Simulation summary

r²SCAN+rVV10 gives AgGdCaS<sub>3</sub> [#12] a formation enthalpy of -1.81 eV/atom.
r²SCAN+rVV10 gives cryolite-type YNa<sub>3</sub>Cl<sub>6</sub> a volume of 24.3 Å³/atom. Measurements on it find a volume of 25.23 Å³/atom (293 K, diffraction).
r²SCAN+U gives Al<sub>3</sub>FeO<sub>6</sub> [#148] a rigidity modulus of 138 GPa and a Young's modulus of 348 GPa.
r²SCAN+rVV10 predicts that Co<sub>2</sub>Ni<sub>5</sub>Na<sub>2</sub>O<sub>14</sub> [#5] has a net magnetization of 0.00 μB/atom.